Calculated properties

InAl3P2Sb2 (Cmm2)
functional: HSE
calculated smallest valence-to-conduction band gap at the same k-point: 1.119 eV

Y3GaInN5 (yttrium gallium indium nitride) (Imm2, #44)
functional: HSE
calculated smallest valence-to-conduction band gap at the same k-point: 1.680 eV

Sn3S5Se (R3, #146)
functional: HSE
calculated smallest valence-to-conduction band gap at the same k-point: 2.243 eV

Cu3PSSe3 (Cm, #8)
functional: r²SCAN
calculated smallest valence-to-conduction band gap at the same k-point: 0.513 eV

MgHg3S4 (P-43m)
functional: evGW0@r2SCAN
calculated smallest valence-to-conduction band gap at the same k-point: 1.182 eV

MgCdHg2S4 (Pm)
functional: HSE
calculated smallest valence-to-conduction band gap at the same k-point: 1.693 eV

SnSe2O6 (P2_1/c, #14), (100)-plane biaxial strain: -2.4%
functional: r2SCANh
calculated smallest valence-to-conduction band gap at the same k-point: 5.192 eV

NiAs-type BaO (P6_3/mmc, #194)
functional: SG4
calculated smallest valence-to-conduction band gap at the same k-point: 2.438 eV
experiment: BaO (NaCl type, Fm-3m): smallest direct gap = 3.98 eV (single crystal, 2 K, direct gap at X point)

Ca2Cu4Te3Se (Cm, #8), at 1.5 gigapascals
functional: HSE
calculated smallest valence-to-conduction band gap at the same k-point: 1.661 eV

Cu2ZnGeTe4 (I-42m, #121)
functional: MN15
calculated smallest valence-to-conduction band gap at the same k-point: 1.879 eV

BeHg2ZnTe4 (R3m)
functional: HSE
calculated smallest valence-to-conduction band gap at the same k-point: 0.835 eV
directionally averaged hole effective mass (harmonic mean): 0.176 m0

ZrSn2S3Se3 (P3m1, #156), (0001)-plane biaxial strain: +0.5%
functional: HSE06+D3(BJ)
calculated smallest valence-to-conduction band gap at the same k-point: 1.548 eV
strain-induced change in total energy: 0.563 meV/atom
average in-plane normal stress (+ tensile, − compressive): 0.777 GPa

K2CaCl4 (C2/m), -1% biaxial strain in the (010) plane
functional: HSEsol
calculated smallest valence-to-conduction band gap at the same k-point: 6.354 eV

La6MoO12 (lanthanum molybdenum oxide) (R-3, #148), (10-10)-plane biaxial strain: +1.5%
functional: GGA-PBEsol
calculated smallest valence-to-conduction band gap at the same k-point: 2.495 eV

3R-MoTe2 (R3m, #160), (0001)-plane biaxial strain: +3%
functional: DFT-LDA
calculated smallest valence-to-conduction band gap at the same k-point: 0.943 eV
experiment: MoTe2 (P63/mmc): smallest direct gap = 1.06 eV (roughly, as the A exciton's energy, at an unstated temperature, by spectroscopic ellipsometry, on exfoliated multilayer flakes)

HgB2C8N8 (P-3m1, #164), (0001)-plane biaxial strain: -3%
functional: r2SCAN+D3(BJ)
calculated smallest valence-to-conduction band gap at the same k-point: 4.965 eV

beta-TaNO, (001)-plane biaxial strain: +1%
functional: r²SCAN
calculated smallest valence-to-conduction band gap at the same k-point: 2.531 eV
experiment: unstrained TaNO (P21/c): smallest direct gap = 2.67 eV (powder, optical)

Al5N3O3 (Pmm2, #25)
functional: GGA-PBEsol
calculated smallest valence-to-conduction band gap at the same k-point: 3.363 eV

BeZn2CdSeTe3 (Pm)
functional: HSE12
calculated smallest valence-to-conduction band gap at the same k-point: 2.062 eV

B2NP (Pmn2_1, #31), at 9 gigapascals
functional: TASK
calculated smallest valence-to-conduction band gap at the same k-point: 0.918 eV

TiAuGa intermetallic (F-43m, #216), (001)-plane biaxial strain: -3.6%
functional: TPSSh
calculated smallest valence-to-conduction band gap at the same k-point: 0.981 eV

ordered In0.75Al0.25P (Pmm2, #25), same cell size and shape as In3AlAs4
functional: evGW@r2SCAN
calculated smallest valence-to-conduction band gap at the same k-point: 1.173 eV
experiment: In0.75Al0.25P (alloy, P63mc): band gap = 2.05 eV (nanostructure, 300 K, cathodoluminescence)

Pb5CdS6 (lead cadmium sulfide) (P-3m1, #164)
functional: HSE12
calculated smallest valence-to-conduction band gap at the same k-point: 1.192 eV

zinc-blende BeSe (F-43m, #216), (110)-plane biaxial strain: +1.6%
functional: DD-RSH-CAM
calculated smallest valence-to-conduction band gap at the same k-point: 5.471 eV
experiment: unstrained BeSe (zincblende, F-43m): smallest direct gap = 5.5 eV (direct gap at zone centre)

Al2BP3 (P3m1, #156), uniaxially strained by +3% along [0001], zero transverse strain
functional: evGW0@r2SCAN
calculated smallest valence-to-conduction band gap at the same k-point: 2.369 eV

FrAu2CuSe2 (francium gold copper selenide) (C2/m, #12), uniaxially strained by +2% along [010], zero transverse strain
functional: optB88-vdW
calculated smallest valence-to-conduction band gap at the same k-point: 1.609 eV

AlPbO3 (aluminum lead oxide) (P-31m, #162)
functional: HSE
calculated smallest valence-to-conduction band gap at the same k-point: 1.215 eV

SrLaAuSTe2 (Cmcm, #63), (001)-plane biaxial strain: -1.6%
functional: HISS
calculated smallest valence-to-conduction band gap at the same k-point: 1.726 eV

MoSnS4 (molybdenum tin sulfide) (I-4, #82)
functional: B1WC
remark: doubtful
calculated smallest valence-to-conduction band gap at the same k-point: 0.706 eV

ordered Ga0.75Al0.25N (R3m, #160), under uniaxial strain of +1.6% in the [11-20] direction
functional: HSE
calculated smallest valence-to-conduction band gap at the same k-point: 3.340 eV
strain-induced change in total energy: 2.656 meV/atom
uniaxial stress σ (positive in tension): 4.745 GPa
experiment: Ga0.75Al0.25N (alloy, P63mc): band gap = 3.95 eV (film, 106 nm, 300 K, spectroscopic ellipsometry)

GaSbSe4 (P-42c, #112)
functional: TPSSh
calculated smallest valence-to-conduction band gap at the same k-point: 2.254 eV

Na2POF5 (Imm2, #44)
functional: HSE
calculated smallest valence-to-conduction band gap at the same k-point: 6.523 eV